crystal  symmetry  system  measured  theory  remark  result
InGaAl2P4  Amm2  -  -  hybrid DFT (HSE06)  -  formation energy per atom -0.6 eV atom⁻¹
monoclinic ordered Sn₀.₅Ge₀.₅  Cm  -  -  HISS  doubtful  computed bandgap 0.4 eV
cubic Sr₂TiPbO₆  Fm-3m  in the unit cell of Ba₂TiPbO₆  -  hybrid DFT (HSE06)  -  computed bandgap 2.9 eV
hexagonal HfAgGa  P-6m2  -  -  DFT (r2SCAN)  -  ρλ figure of merit for basal-plane transport 18.08 10⁻¹⁶ Ω m²; (ρλ)_c 9.571 10⁻¹⁶ Ω m²
NaCl-type cadmium sulfide  -  -  CdS (F-43m): volume 24.81 Å³/atom (diffraction)  hybrid DFT (HSE06)  -  V/N 20 A^3/atom
tetragonal Hf₂WIn  P4/mmm  -  -  RPA@r2SCAN  doubtful: it includes the strain energy of another functional's geometry  formation energy per atom -0.1 eV atom⁻¹
CaZn3Al4  P4/mmm  -  -  vdW-DF3-opt1  -  electronic density of states near the Fermi level (within about 0.2 eV) 0.305 states/eV per atom
trigonal ordered In₀.₃₇₅Ga₀.₆₂₅Se₀.₆₂₅S₀.₃₇₅  P3m1  under an applied pressure of 4 GPa  -  HSE06+D3(BJ)  -  computed smallest direct gap 1.743 eV
monoclinic TlNaTeBr₄Cl₂  C2  in the unit cell of KNaTeBr₄Cl₂  -  PET-OMAD-S+D3(BJ) (machine-learned potential)  doubtful: it relaxed to a cell whose proportions differ from the given one's by over 8%; without LO-TO splitting  highest-frequency Γ mode without LO–TO splitting 244 cm⁻¹
tetragonal ordered Mg₀.₅Zn₀.₂₅Cd₀.₂₅Te  I-4  -  -  DFT (r2SCAN)  -  theoretical density 4.665 g/cm³; average distance from each atom to its closest neighbor 2.719 Å; unit cell dimension a 6.402 Å; unit cell dimension c 12.80 Å; avg. NN distance at the Te site (4 neighbors) 2.773 Å
monoclinic BiSb₃Te₆  Pm  -  -  SCAN+rVV10  -  V/N 33 A^3/atom
HfRuIrAl  F-43m  -  -  hybrid DFT (HSE06)  doubtful  electron effective mass 0.23 m_e